Calculations on Li2TiCl6 [R-3] with HSE yield a calculated least direct gap of 3.43 eV.

Calculations on InTa2S4 [Pmm2] with r²SCAN yield a formation energy of -1.1 eV/atom.

Calculations on Sc3CO2 [C2/m] with r²SCAN yield a shear modulus of 133 GPa and a Young's modulus of 321 GPa.

Calculations on NiWO4 [P2/c] with r²SCAN+rVV10 yield a bulk modulus of 182 GPa. As measured, it has a bulk modulus of 137 GPa (monoclinic wolframite, powder, high-pressure synchrotron XRD).

With r²SCAN, we obtain for CsLaIr4Si4 [P4/nmm] a formation energy of -0.8 eV/atom.

Calculations on Ra4CuAsS3 [P4/nmm] with r²SCAN yield a density of 6.31 g/cm³, an energy above competing phases of 61 meV/atom, a cohesive energy of 4.10 eV/atom and a states at Fermi level of 0.11 per eV per atom.

Calculations on CuTiS2 [R3m] with r²SCAN yield a density of 4.45 g/cm³, an energy above competing phases of 77 meV/atom, a cohesive energy of 4.73 eV/atom and a states at Fermi level of 0.52 per eV per atom.

With r²SCAN, we obtain for Sc3Ti6N8 [P-31m] a volume of 11 Å³/atom.

With r²SCAN, we obtain for Li3CuMgBeAl4Se2S8 [P1] a calculated band gap of 3.2 eV.

With r²SCAN, we obtain for TiCo2Ni [P4/mmm] a magnetic moment of 0.5 μB/atom.

Calculations on the (001) surface of Fe5Pt4Au [P4/mmm] with r²SCAN yield a surface energy of 1.5 J/m2.

With r²SCAN, we obtain for CsPa3O2N4 [P-3m1] a calculated band gap of 1.4 eV.

Calculations on CoPt2Al2 [I4/mmm] with r²SCAN yield a volume of 13 Å³/atom.

With HSEsol, we obtain for Cd27Be6Ga2S35 [P1] a calculated band gap of 0.8 eV.

With r²SCAN, we obtain for Ni3InSnS2 [R-3m] a magnetic moment of 0.0 μB/atom.

Calculations on ordered PtGe0.5Si0.5 [P2_1/c] with r²SCAN yield a volume of 16 Å³/atom.

Calculations on a (310)-oriented Lu2InSi2 surface [P4/mbm] with r²SCAN yield a surface energy of 1.1 J/m2.

Calculations on a (311)-oriented Ba2TiGeO6 surface [Fm-3m] with r²SCAN yield a surface energy of 0.8 J/m2.

With r²SCAN+rVV10, we obtain for BiZn7O3F13 [P21] a formation energy of -2.3 eV/atom.

With r²SCAN, we obtain for SrLaAlGeO6 [R3] a formation energy of -3.0 eV/atom.

With r²SCAN, we obtain for hP16-WB3 a density of 9.81 g/cm³, an energy above competing phases of 11 meV/atom, a cohesive energy of 6.94 eV/atom and a states at Fermi level of 0.06 per eV per atom.

With r²SCAN, we obtain for a (001)-oriented SrCo2F6 surface [Cm] a surface energy of 0.6 J/m2.

With r²SCAN, we obtain for SrNiIn4 [Cmcm] a bulk modulus of 56 GPa.

Calculations on TlGa2(BO3)3 [C2/c] with r²SCAN+rVV10 yield a magnetic moment of 0.0 μB/atom.